First-principles data

Q: What does GW (G₀W₀@PBE) give for cuprite (red copper oxide) (+6.75% shear strain between [001] and [110])?
A: The calculated smallest direct gap is 1.186 eV.
Measurements on unstrained Cu2O (cuprite, Pn-3m) find a band gap of 2.1 eV.

Task: estimate the PBEsol+SOC result for ordered Si₀.₂₅Ge₀.₇₅ [P4̄m2].
Answer: formation energy 0.0 eV per atom

Q: What does MACE-MPA-0 (machine-learned potential) give for ordered Ba₀.₅Sr₀.₅TiO₃ [Cm] (+3% biaxial strain in the (001) plane)?
A: The energy relative to the unstrained cell is 7.957 meV/atom and the mean in-plane stress, positive in tension is 3.239 GPa.

Task: estimate the r2SCAN meta-GGA result for GaCe₂Sb₄As [I4mm] (-2.4% biaxial strain in the (001) plane).
Answer: lattice constant a 4.324 Å, lattice constant c 20.85 Å, density 7.768 g/cm³, mean distance to the nearest neighbour 3.061 Å, shortest distance from As to its first shell of neighbours 3.059 Å and longest distance from As to its first shell of neighbours 3.509 Å

Q: What does DFT (PBEsol) give for fcc aluminium?
A: The lattice constant a is 4.014 Å, the density is 2.770 g/cm³ and the mean distance to the nearest neighbour is 2.839 Å.
Experimentally, Al (Fm-3m) has a = 4.05 Å and a density of 2.699 g/cm³ (99.996% Al).

Q: What does r2SCAN+D3(BJ) give for bismuth arsenide [F4̄3m] (remark: doubtful: it includes the strain energy of another functional's geometry)?
A: The energy relative to the R3m structure is 345.3 meV/atom.

Q: What does DFT (PBE) give for the lithium vanadium oxide LiVO₂ [I4₁/amd] (-2.4% uniaxial strain along [110])?
A: The magnetic moment is 0.0 μB per atom.

Task: estimate the DFT-LDA result for SnSTe [P6̄m2].
Answer: density of states within about 0.2 eV of the Fermi level 0.434 states/eV per atom

Task: estimate the DFT (PBEsol) result for ferberite (FeWO4) [P2/c] (+0.75% shear strain between [100] and [010]).
Answer: density of states within about 0.4 eV of the Fermi level 0.466 states/eV per atom, spin polarisation near the Fermi level -99.57 %, largest spin moment on one atom 3.542 μB, energy relative to the unstrained cell 0.093 meV/atom and shear stress 0.377 GPa
As measured, unstrained FeWO4 (P2/c) has an ordered moment of 4.75 μB (for Fe, 30 K, neutron powder diffraction).

Task: estimate the DFT (PBEsol) result for the iridium platinum silicide IrPt₃Si₄ [Pm] (-3% uniaxial strain along [001]).
Answer: longest distance from Ir to its first shell of neighbours 2.877 Å and mean transverse strain 1.029 %

Task: estimate the PBE+D3(BJ) result for LiGaGe [P63mc] (+2% biaxial strain in the (0001) plane) (remark: doubtful).
Answer: density of states within about 0.2 eV of the Fermi level 0.107 states/eV per atom

Task: estimate the MACE-MPA-0+D3(BJ) (machine-learned potential) result for ordered PbHf₀.₅Ti₀.₅O₃ [P4/mmm].
Answer: formation energy -2.6 eV per atom

Q: What does DFT-LDA give for the manganese platinum nickel nitride Mn₆PtNiN₂ [P4/mmm]?
A: The volume is 10 Å³ per atom.

Task: estimate the DFT (PBE) result for cubic perovskite SrNbO3 [Pm-3m] (-1% biaxial strain in the (001) plane).
Answer: density of states within about 0.2 eV of the Fermi level 0.246 states/eV per atom, energy relative to the unstrained cell 3.199 meV/atom and mean in-plane stress, positive in tension -3.770 GPa

Task: estimate the PET-OMat-S (machine-learned potential) result for the cobalt iron carbide CoFeC₄ [R3̄m].
Answer: elastic constant C11 -5392 GPa, elastic constant C12 6165 GPa, elastic constant C13 164.7 GPa, elastic constant C33 426.5 GPa and elastic constant C44 -119.2 GPa

Task: estimate the B3LYP result for wurtzite InSb [P63mc] (remark: doubtful: the run may have ended in a false, metastable or unconverged electronic or spin state).
Answer: calculated smallest direct gap 0.482 eV
Measurements on InSb (F-43m) find a band gap of 0.17 eV (298 K).

Task: estimate the revPBE result for intermetallic HfMn₂ [P6₃/mmc] (-2% biaxial strain in the (11-20) plane).
Answer: density of states within about 0.4 eV of the Fermi level 1.257 states/eV per atom

Task: estimate the DFT (PBE) result for silicon diarsenide [Pa3̄] (on the lattice of SiP2).
Answer: density of states within about 0.4 eV of the Fermi level 0.144 states/eV per atom

Q: What does DFT (PBE) give for the titanium tin oxide TiSnO₄ [Pnc2] (-2.4% uniaxial strain along [010], other dimensions held) (remark: doubtful)?
A: The hole mass (harmonic mean over directions) is 1.742 m_e.

Task: estimate the r2SCAN meta-GGA result for cotunnite HfO2 [Pnma] (-2.25% biaxial strain in the (100) plane).
Answer: calculated smallest direct gap 3.648 eV
Experimentally, unstrained HfO2 (phase not stated) has a smallest direct gap of 5.9 eV.

Q: What does DFT (PBEsol) give for layered lithium nickel dioxide (+2.4% biaxial strain in the (0001) plane)?
A: The lattice constant a is 2.926 Å, the lattice constant c is 13.76 Å, the density is 4.768 g/cm³, the mean distance to the nearest neighbour is 2.004 Å, the shortest distance from Ni to its first shell of neighbours is 1.963 Å and the longest distance from Ni to its first shell of neighbours is 1.963 Å.
When unstrained LiNiO2 (R-3m) is measured, the density is 4.78 g/cm³. When unstrained LiNiO2 (hexagonal layered, R-3m) is measured, a = 2.885, c = 14.2 Å.

Q: What does MACE-MPA-0+D3(BJ) (machine-learned potential) give for CaZn2P2 [P-3m1] (+3% biaxial strain in the (10-10) plane, other dimensions held)?
A: The lowest optical phonon at the zone centre (negative if imaginary) is 84.86 cm⁻¹.

Task: estimate the r2SCAN+rVV10 result for HfTaSiGe [Pmm2].
Answer: density of states within about 0.2 eV of the Fermi level 0.423 states/eV per atom

Task: estimate the GFN1-xTB (tight binding) result for ordered Si₀.₅Ge₀.₅ [P3m1] (+0.5% uniaxial strain along [1-100]).
Answer: energy relative to the unstrained cell 0.187 meV/atom and uniaxial stress, positive in tension 0.529 GPa